- willemite-II Si3N4 [I-43d]: LDA isotropic shear modulus μ (Hill approximation) 151.4 GPa, Young's modulus (Voigt–Reuss–Hill average) 381.0 GPa, total energy with respect to the P63/m structure 67.48 meV/atom; vs experiment: Si3N4 (β (hexagonal), P63/m): Young's modulus 290 GPa; Si3N4 (β, P63/m): shear modulus 125 GPa (ceramic, isotropic polycrystal)
- tetragonal ZrHfGe2O8 [I-4, tetragonal]: SevenNet-0 (machine-learned potential) isotropic shear modulus μ (Hill approximation) 79.63 GPa, Young's modulus (Voigt–Reuss–Hill average) 211.9 GPa, elastic constant C11 365.5 GPa, elastic constant C12 164.3 GPa, elastic constant C13 134.2 GPa, elastic constant C33 296.4 GPa
- cubic NiVSi [F-43m, cubic]: PET-OMat-S (machine-learned potential) isotropic shear modulus μ (Hill approximation) 72.48 GPa, Young's modulus (Voigt–Reuss–Hill average) 188.6 GPa, elastic constant C11 237.9 GPa, elastic constant C12 118.4 GPa, elastic constant C44 82.46 GPa
- rhombohedral CuTi [R-3m, rhombohedral]: EAM (force field) (remark: doubtful: it relaxed to a cell whose proportions differ from the given one's by over 8%) isotropic shear modulus μ (Hill approximation) 29.03 GPa, Young's modulus (Voigt–Reuss–Hill average) 78.65 GPa, elastic constant C11 159.9 GPa, elastic constant C12 71.04 GPa, elastic constant C13 51.65 GPa, elastic constant C33 147.2 GPa; vs experiment: CuTi (amorphous): Young's modulus 96.7 GPa (293 K)
- t-elemental selenium: PBE+D3(BJ) isotropic shear modulus μ (Hill approximation) 18.98 GPa, Young's modulus (Voigt–Reuss–Hill average) 46.30 GPa, elastic constant C11 35.69 GPa, elastic constant C12 9.30 GPa, elastic constant C13 26.81 GPa; vs experiment: shear modulus 6.46 GPa (gray), Young's modulus 23.4 GPa (hexagonal, isotropic average from single-crystal elastic constants, ultrasonics), C11 18.7 GPa (hexagonal, single crystal, 300 K), C12 7.1 GPa (hexagonal, single crystal, 300 K), C13 25.2 GPa (trigonal, single crystal, 298 K)
- trigonal Cd3ZnBe2SSe5 [P3m1, trigonal]: PET-OMAD-S (machine-learned potential) isotropic shear modulus μ (Hill approximation) 22.65 GPa, Young's modulus (Voigt–Reuss–Hill average) 60.32 GPa, elastic constant C11 83.09 GPa, elastic constant C12 43.70 GPa, elastic constant C13 39.58 GPa, elastic constant C33 135.2 GPa
- rhombohedral ordered Sc0.5Al0.5N [R-3m, rhombohedral], keeping the InAlN2 lattice: LDA isotropic shear modulus μ (Hill approximation) 119.1 GPa, Young's modulus (Voigt–Reuss–Hill average) 290.9 GPa, elastic constant C11 400.4 GPa, elastic constant C12 96.98 GPa, elastic constant C13 29.61 GPa
- hexagonal beryllium selenide (BeSe) [P63/mmc, hexagonal]: GFN1-xTB (tight binding) isotropic shear modulus μ (Hill approximation) 42.19 GPa, Young's modulus (Voigt–Reuss–Hill average) 110.9 GPa, energy relative to zinc blende 777.1 meV/atom, Poisson's ratio (Voigt–Reuss–Hill average) 0.315
- tetragonal ZnCd2Se3 [I-4m2, tetragonal]: SevenNet-l3i5 (machine-learned potential) isotropic shear modulus μ (Hill approximation) 16.07 GPa, Young's modulus (Voigt–Reuss–Hill average) 43.39 GPa, elastic constant C11 74.41 GPa, elastic constant C12 27.82 GPa, elastic constant C13 41.83 GPa, elastic constant C33 62.05 GPa
- rhombohedral TiTa2C2 [R-3m, rhombohedral]: PET-OMat-S (machine-learned potential) isotropic shear modulus μ (Hill approximation) 134.6 GPa, Young's modulus (Voigt–Reuss–Hill average) 339.4 GPa, elastic constant C11 436.1 GPa, elastic constant C12 115.8 GPa, elastic constant C13 144.2 GPa, elastic constant C33 446.0 GPa
- trigonal Zr3S5Se [P3m1, trigonal]: PET-OMAD-S+D3(BJ) (machine-learned potential) isotropic shear modulus μ (Hill approximation) 32.18 GPa, Young's modulus (Voigt–Reuss–Hill average) 78.81 GPa, elastic constant C11 130.4 GPa, elastic constant C12 29.19 GPa, elastic constant C13 17.66 GPa, elastic constant C33 65.66 GPa
- cubic carbon (C) [Fd-3m, cubic]: MACE-MPA-0 (machine-learned potential) isotropic shear modulus μ (Hill approximation) 401.3 GPa, Young's modulus (Voigt–Reuss–Hill average) 877.0 GPa, elastic constant C11 738.1 GPa, elastic constant C12 169.2 GPa, elastic constant C44 505.3 GPa, Poisson's ratio (Voigt–Reuss–Hill average) 0.093; vs experiment: shear modulus 535 GPa (diamond, Voigt-Reuss-Hill average), Young's modulus 1180 GPa (diamond), C11 1076 GPa (diamond, single crystal, 293 K, ultrasonic), C12 125 GPa (cubic, single crystal), C44 575.8 GPa (diamond, single crystal, 298 K), Poisson's ratio 0.07 (diamond, 298 K)
- trigonal YCe2O3 [P-3m1, trigonal]: PBEsol isotropic shear modulus μ (Hill approximation) 92.93 GPa, Young's modulus (Voigt–Reuss–Hill average) 234.3 GPa, elastic constant C11 277.3 GPa, elastic constant C12 84.43 GPa, elastic constant C13 124.9 GPa, elastic constant C33 244.8 GPa
- HgZnSTe [R3m]: Stillinger-Weber (force field) isotropic shear modulus μ (Hill approximation) 22.20 GPa, Young's modulus (Voigt–Reuss–Hill average) 60.66 GPa, elastic constant C11 113.0 GPa, elastic constant C12 64.89 GPa, elastic constant C13 56.50 GPa, elastic constant C33 100.7 GPa
- FePtPdNi [R3m]: PET-OMat-S (machine-learned potential) isotropic shear modulus μ (Hill approximation) 70.07 GPa, Young's modulus (Voigt–Reuss–Hill average) 186.6 GPa, elastic constant C11 298.5 GPa, elastic constant C12 130.9 GPa, elastic constant C13 125.5 GPa, elastic constant C33 299.3 GPa
- Mg2GeSiO6 [R3]: rigid-ion Morse (force field) isotropic shear modulus μ (Hill approximation) 88.37 GPa, Young's modulus (Voigt–Reuss–Hill average) 230.2 GPa, elastic constant C11 382.3 GPa, elastic constant C12 158.6 GPa, elastic constant C13 88.76 GPa, elastic constant C33 327.3 GPa
- trigonal Al2V8C3N3 [P3m1, trigonal]: PET-OMat-S (machine-learned potential) isotropic shear modulus μ (Hill approximation) 145.4 GPa, Young's modulus (Voigt–Reuss–Hill average) 354.9 GPa, elastic constant C11 398.3 GPa, elastic constant C12 110.0 GPa, elastic constant C13 126.2 GPa, elastic constant C33 381.0 GPa
- rhombohedral ordered ZnS0.5Se0.5 [R3m, rhombohedral]: Stillinger-Weber (force field) isotropic shear modulus μ (Hill approximation) 34.28 GPa, Young's modulus (Voigt–Reuss–Hill average) 90.48 GPa, total energy with respect to the P3m1 structure 0.00 meV/atom
- tetragonal ordered Al0.5In0.5N [P4/mmm, tetragonal]: PET-MAD-S 1.6 (machine-learned potential) isotropic shear modulus μ (Hill approximation) 144.9 GPa, Young's modulus (Voigt–Reuss–Hill average) 357.4 GPa, elastic constant C11 454.8 GPa, elastic constant C12 56.35 GPa, elastic constant C13 160.2 GPa, elastic constant C33 347.5 GPa
- cubic hafnium(IV) carbide (HfC) [Fm-3m, cubic], keeping the NbC lattice: MACE-MPA-0 (machine-learned potential) isotropic shear modulus μ (Hill approximation) 252.9 GPa, Young's modulus (Voigt–Reuss–Hill average) 621.9 GPa, elastic constant C11 789.6 GPa, elastic constant C12 180.1 GPa, elastic constant C44 223.2 GPa; vs experiment: unstrained HfC (B1 NaCl, Fm-3m): C12 114 GPa (298 K); unstrained HfC (Fm-3m): Young's modulus 414 GPa, C11 500 GPa, C44 180 GPa; unstrained HfC (rock salt, Fm-3m): shear modulus 179 GPa
- PtAg2 [Fm-3m]: PBE (remark: doubtful: differences from other cells or methods may come from unequal k-meshes, smearings or other settings) isotropic shear modulus μ (Hill approximation) 4.89 GPa, Young's modulus (Voigt–Reuss–Hill average) 14.43 GPa, elastic constant C11 97.88 GPa, elastic constant C12 89.71 GPa, elastic constant C44 5.52 GPa
- orthorhombic Al6Rh2NiRu3 [Cmmm, orthorhombic]: PET-OMat-S (machine-learned potential) isotropic shear modulus μ (Hill approximation) 101.0 GPa, Young's modulus (Voigt–Reuss–Hill average) 256.2 GPa, Poisson's ratio (Voigt–Reuss–Hill average) 0.268, longitudinal wave speed c_L in a polycrystal 6.491 km s⁻¹, polycrystalline shear wave velocity 3.653 km s⁻¹, Debye characteristic temperature from elastic data 510.2 K
- KNaVNbO6 [Pmmm]: SevenNet-l3i5 (machine-learned potential) isotropic shear modulus μ (Hill approximation) 90.99 GPa, Young's modulus (Voigt–Reuss–Hill average) 232.7 GPa
- orthorhombic Cr3WO8 [Cmmm, orthorhombic]: MACE-MPA-0 (machine-learned potential) isotropic shear modulus μ (Hill approximation) 77.99 GPa, Young's modulus (Voigt–Reuss–Hill average) 205.5 GPa, Poisson's ratio (Voigt–Reuss–Hill average) 0.318, longitudinal wave speed c_L in a polycrystal 6.965 km s⁻¹, polycrystalline shear wave velocity 3.600 km s⁻¹, Debye characteristic temperature from elastic data 543.5 K